First-principles data

Within rev-vdW-DF2, HfTaC₂ (#166) (remark: doubtful: it includes the strain energy of another functional's geometry) is found to have an E_form of -0.92 eV per atom.

Measurements on SnO (P4/nmm) find a bulk modulus of 35 GPa. α-tin(II) oxide (#129) was studied in rVV10, where its bulk elastic modulus equals 39 GPa.

Within LDA, substitutional vanadium on the Mo site in TaMoSe₄ (#187) (doped at 1 in 4, biaxially strained by -0.75% in the (0001) plane) (remark: doubtful: it includes the strain energy of another functional's geometry) is found to have a substitution energy E_sub of 0.15 eV.

Within r²SCAN, Cd substituting for Ga (site 2 of 2) in In3Ga2Al3N8 (P3m1) (1 in 6) is found to have a substitution energy E_sub of 3.32 eV.

Within WC, ordered InSb₀.₂₅P₀.₇₅ (#215) (remark: doubtful: it includes the strain energy of another functional's geometry) is found to have an alloy formation enthalpy from the F4̄3m parent compounds InSb and InP of 41.49 meV/atom.

Within GGA-PBE, Zn₃Ge (#139) is found to have an E_form of 0.12 eV per atom.

In the lab, Cd (P63/mmc) shows a volume of 21.59 Å³/atom (diffraction). hcp elemental cadmium was studied in GGA-PBEsol, where its V/N equals 20.5 Å³ per atom.

Substitutional Mo on the Ta site (Mo(Ta)) in Li₂TaSbO₆ (#146) (substitution level 1/4) was studied in r²SCAN, where its substitution energy E_sub equals 4.29 eV.

The (111) surface of VPt3 (Pm-3m) (4.5 Å film) was studied in GGA-PBE, where its electron work function equals 5.44 eV.

Within GGA-PBEsol, a (0 1 0)-oriented surface of PtNiCu₂ (#8) (7.9-Å-thick slab) is found to have an electron work function of 4.82 eV.

Substitutional Bi on the Te site (Bi(Te)) (site 3 of 3) in ordered RbTe₀.₅S₀.₅ (#143) (substitution level 1/9) was studied in PET-OMat-S (machine-learned potential), where its substitution energy E_sub equals 1.73 eV.

A (112̄0)-oriented surface of InGaPSb (#156) (4.3-Å-thick slab) was studied in SevenNet-l3i5 (machine-learned potential), where its surface energy per unit area equals 0.23 J m-2.

Within GGA-PBEsol, Pb substituting for Pt in PtNiCuAl3 (R3m) (25% Pb) is found to have a near-Fermi-level density of states (DOS, window half-width ≈ 0.4 eV) of 0.477 states/eV per atom.

Within GGA-PBE, the neutral Si vacancy (V(Si)) in tetragonal tungsten silicide (supercell size: 27 atoms, chemical potential limit: W-rich) (remark: doubtful: it includes the strain energy of another functional's geometry) is found to have a formation energy of 1.93 eV.

Within HSE06@PBE, a (1 1 0)-oriented surface of zinc-blende hafnium(IV) carbide (7.1-Å-thick slab) is found to have a theoretical Eg (direct) of 1.056 eV.

Within r²SCAN, the neutral P vacancy (V(P)) in B₃N₂P (#156) (24-atom cell, chemical potentials of the pure elements) is found to have a formation energy of 2.47 eV.

A (112̄0)-oriented surface of ordered HgS₀.₅Se₀.₅ (#156) (8.7-Å-thick slab) was studied in HSEsol, where its theoretical E_gap equals 1.57 eV.

Within EAM (force field), CoAgCu₃ (#44) (remark: doubtful: it relaxed to a cell whose proportions differ from the given one's by over 8%) is found to have a Voigt–Reuss–Hill shear modulus of 33.12 GPa, a VRH Young's modulus of 91.33 GPa, a VRH Poisson's ratio of 0.379, a polycrystalline longitudinal sound velocity of 4.328 km/s, an isotropic aggregate VS of 1.911 km/s and a Debye temperature (elastic) of 272.5 K.

Measurements on MgO (Fm-3m) find a band gap of 7.8 eV. Within PBE0, magnesium monoxide is found to have a theoretical largest spacing between adjacent energy levels near the Fermi level of 7.426 eV and a theoretical E_LUMO − E_HOMO of 7.426 eV.

Substitutional Si on the Al site (Si(Al)) (site 3 of 4) in Al₄TeSeS₂ (#156) (substitution level 1/16) was studied in LDA, where its theoretical E_LUMO − E_HOMO equals 0.000 eV.

Co₃NiSi₈ (#47) was studied in LDA, where its cell length a equals 3.734 Å, its unit-cell parameter b equals 5.306 Å and its unit-cell parameter c equals 7.496 Å.

Substitutional Sn on the Pd site (Sn(Pd)) in AuCu3-type ScPd₃ (substitution level 1/24) was studied in SevenNet-0 (machine-learned potential), where its substitution energy E_sub equals 0.05 eV.

A (112̄0)-oriented surface of Ge₂SiC (#156) (3.5-Å-thick slab) was studied in r²SCAN, where its E_vac − E_CBM equals 4.40 eV.

Within HSE06@PBE, lanthanum yttriate (#11) is found to have a theoretical largest spacing between adjacent energy levels near the Fermi level of 5.887 eV and a theoretical E_LUMO − E_HOMO of 5.887 eV.